DFT results

[MACE-MPA-0 (machine-learned potential)] ordered Si₀.₅Ge₀.₅ [P3̄m1, #164], +2.4% uniaxial deformation along [0001]: volume = 22.3 Å³/atom
[DFT (PBEsol)] T2-Al₂MgC₂, -2% uniaxial deformation along [112̄0]: volume = 11.3 Å³/atom [lab value: unstrained Al2MgC2 (P-3m1): volume 11.49 Å³/atom (298 K, diffraction)]
[DFT (PBEsol)] InAg₂Au [P3m1, #156]: volume = 18.2 Å³/atom
[DFT (PBEsol)] TiGeO4 [Cmmm]: volume = 9.9 Å³/atom
[PET-OMAD-S (machine-learned potential)] MgZnO2 [R-3m], -0.8% uniaxial strain along [1-100]: volume = 9.5 Å³/atom
[DFT (PBEsol)] NbWGeSi₃ [P4mm, #99]: volume = 14.2 Å³/atom
[DFT (PBEsol)] ordered Al₀.₇₅Ga₀.₂₅P [P4̄3m, #215]: volume = 20.4 Å³/atom
[DFT (PBE)] AuCu3-type In₃Sc: volume = 23.3 Å³/atom [lab value: volume 22.18 Å³/atom (diffraction)]
[DFT (PBE)] magnesium oxide, under an applied pressure of 4.5 GPa: volume = 9.3 Å³/atom [lab value: MgO (Fm-3m) at ambient pressure: volume 9.34 Å³/atom (diffraction)]
[r2SCAN meta-GGA] In₂Sr [P6₃/mmc, #194]: volume = 29.8 Å³/atom
[MEAM (force field)] β-silicon carbide: volume = 10.4 Å³/atom [lab value: volume 10.35 Å³/atom (diffraction)]
[WC] body-centered cubic rubidium: volume = 72.3 Å³/atom [lab value: volume 88.56 Å³/atom (90 K, diffraction)]
[DFT (PBEsol)] fluorite-type copper dialuminide: volume = 15.7 Å³/atom [lab value: CuAl2 (I4/mcm): volume 14.96 Å³/atom (diffraction)]
[DFT-LDA] InNi₃N [Pm3̄m, #221]: volume = 10.8 Å³/atom
[PET-OMAD-S (machine-learned potential)] aluminum arsenide, -0.8% uniaxial deformation along [001]: volume = 22.8 Å³/atom [lab value: unstrained AlAs (F-43m): volume 22.67 Å³/atom (diffraction)]
[DFT (PBEsol)] BiLa₂ [I4/mmm, #139]: volume = 32.7 Å³/atom
[CHGNet 0.3.0 (machine-learned potential)] 211 MAX phase AlTi₂C, under biaxial strain of -2% in the (0001) plane: volume = 13.6 Å³/atom
[r2SCAN meta-GGA] InRb [Fd3̄m, #227]: volume = 35.3 Å³/atom
[r2SCAN+rVV10] antifluorite Li2Te [Fm-3m], at 4.5 GPa: volume = 20.1 Å³/atom [lab value: Li2Te (Fm-3m) at ambient pressure: volume 22.93 Å³/atom (diffraction)]
[r2SCAN meta-GGA] Au₂InSb [P6̄m2, #187]: volume = 22.9 Å³/atom
[DFT (PBEsol)] Cu2O [Pn-3m], at 20 GPa: volume = 11.2 Å³/atom [lab value: Cu2O (Pn-3m) at ambient pressure: volume 12.97 Å³/atom (diffraction)]
[r2SCAN meta-GGA] hexagonal sodium antimonide [P6₃/mmc, #194]: volume = 29.0 Å³/atom [lab value: volume 29.48 Å³/atom (diffraction)]
[DFT (PBEsol)] CaF2-type nickel disilicide, -2.25% uniaxial deformation along [001]: volume = 13.0 Å³/atom [lab value: unstrained NiSi2 (Fm-3m): volume 13.17 Å³/atom (diffraction)]
[DFT-LDA] wurtzite AlN [P63mc], +2% biaxial strain in the (0001) plane: volume = 10.5 Å³/atom [lab value: unstrained AlN (P63mc): volume 10.43 Å³/atom (diffraction)]